| Crystal | Symmetry | Case | Theory | Remark | Calculated bandgap [eV] | observed |
|---|---|---|---|---|---|---|
| SnCdS2 | C2, No. 5 | keeping the SnHgS2 lattice | PBEsol+SOC | - | 0.42 | - |
| La2Ni3Sn | P-6m2, No. 187 | - | HISS | - | 0.00 | - |
| HgSnS2 | R-3m, No. 166 | - | r2SCAN+rVV10+SOC | - | 0.00 | - |
| LaNiO3 | Imma, No. 74 | applied [010]–[001] shear of +2.25% | HSE12s | doubtful: the cell isn't fully relaxed | 0.00 | unstrained LaNiO3 (R-3c): band gap 0 eV (a metal, no gap) |
| CdCaTe2 | P4/mmm, No. 123 | - | HISS | - | 0.00 | - |
| RbAuC2 | P4/mmm, No. 123 | - | rSCAN | - | 2.18 | - |
| K2BaMo2O8 | R-3m, No. 166 | [1-100] axis strained by +2%, remaining dimensions unchanged | HSE06 hybrid DFT | - | 5.98 | - |
| Pb2Ge3 | Imma, No. 74 | keeping the Sn2Ge3 lattice | HISS+SOC | - | 0.00 | - |
| Sr3AsSb | Pmmn | on the lattice of Sr3AsBi | evGW@r2SCAN | - | 1.41 | - |
| 4H hexagonal Ag | - | - | r2SCAN-L | - | 0.00 | Ag (Fm-3m): band gap 0 eV (a metal, no gap) |
| MoSiGe | P3_212, No. 153 | under biaxial strain of -0.75% in the (0001) plane | r2SCAN+D3(BJ)-ATM | doubtful: the gap is so narrow that the bands may be crossed or inverted | 0.13 | - |
| Mn2RuC6P6 | P-31m | - | r2SCAN meta-GGA | not the ground state; doubtful: the gap is so narrow that the bands may be crossed or inverted | 0.04 | - |
| W2Nb2CN3 | Amm2, No. 38 | - | optB88-vdW | - | 0.00 | - |
| ScCuSe2 | R-3m, No. 166 | - | HSE06 hybrid DFT | - | 1.98 | - |
| NaHClBr | Cm | - | HSE06 hybrid DFT | - | 5.69 | - |
| NbRu2 | P6_3/mmc, No. 194 | - | HSE06 hybrid DFT | - | 0.00 | - |
| Pb6SSe3Te2 | Pmm2, No. 25 | - | SOGGA | doubtful: the gap is so narrow that the bands may be crossed or inverted | 0.04 | - |
| Ba3Ti2O7 | I4/mmm, No. 139 | - | HSE06 hybrid DFT | - | 3.41 | - |
| CsKCd2SPo2 | Cm, No. 8 | - | M06-HF | - | 6.59 | - |
| ZrPd2P2 | P-3m1, No. 164 | - | HSE06 hybrid DFT | - | 0.00 | - |
| W2OF8 | C2/m | - | r2SCAN meta-GGA | - | 0.18 | - |
| AuSiAs | R3m | +3% uniaxial strain along [11-20] | WC | - | 0.59 | - |
| LaIBr2 | Cmc2_1, No. 36 | uniaxially strained by +2% along [100] | HSE06+D3(BJ) | - | 3.48 | - |
| Cs3NaTe | Pm-3m, No. 221 | - | B3PW91 | - | 1.15 | - |
| CrCu3Se4 | P-43m, No. 215 | - | optB88-vdW | - | 0.00 | - |
| ordered In0.5Al0.5P | R3m, No. 160 | - | r2SCAN meta-GGA | - | 1.58 | In0.5Al0.5P (zincblende random alloy, F-43m): smallest direct gap 2.6 eV (film, low-temperature optical absorption) |
| Zr2Ti2PbSb | I4mm, No. 107 | - | HSE12s | - | 0.00 | - |
| ordered Hf0.5Ti0.5Te2 | P2/m, No. 10 | under an applied pressure of 1.5 GPa | HISS+SOC | - | 0.00 | - |
| LiRhS2 | P-3m1, No. 164 | applied [0001]–[1-100] shear of +3% | DFT-LDA | - | 0.69 | - |
| Sn2CuO2Cl2 | C2/m, No. 12 | - | r2SCAN+rVV10 | doubtful: the gap is so narrow that the bands may be crossed or inverted | 0.10 | - |
| TaWMo2S8 | P3m1, No. 156 | under biaxial strain of +0.5% in the (0001) plane | DFT-LDA | - | 0.00 | - |
| LiRuCl6 | P-1, No. 2 | - | HSE06 hybrid DFT | - | 1.48 | - |